compound, symmetry, system, functional, average volume per atom [Å³ per atom], experiment
KAu₅, "P6/mmm, hexagonal", -, PET-OMAD-S (machine-learned potential), 20.7, volume = 20.75 Å³/atom (diffraction)
rhombohedral dibismuth triselenide, "R3̄m, rhombohedral", -, LDA, 27.3, volume = 28.38 Å³/atom (diffraction)
InAlAsSb, "Pmm2, orthorhombic", -, PET-OMAD-S (machine-learned potential), 28.4, -
HfTa, P4/mmm, -, TPSS, 19.9, -
AuC₆, "P6/mmm, hexagonal", under 12 GPa pressure, PBE, 10.6, -
germanium-IV, -, -, revPBE, 23.3, "Ge (Fd-3m): volume = 22.64 Å³/atom (298 K, diffraction)"
Ni₂GeSi, "Pmn2₁, orthorhombic", -, PBE, 13.0, -
Ta₂NbC₃, "P3̄m1, trigonal", -, PET-MAD-S 1.6 (machine-learned potential), 11.2, -